How well do first-principles methods describe (NH3OH)2TiF6·2H2O (P21/c)?

Volume. Calculations give 8.26 Å³/atom with r2SCAN+U+rVV10. In the lab it is 8.71 Å³/atom (diffraction).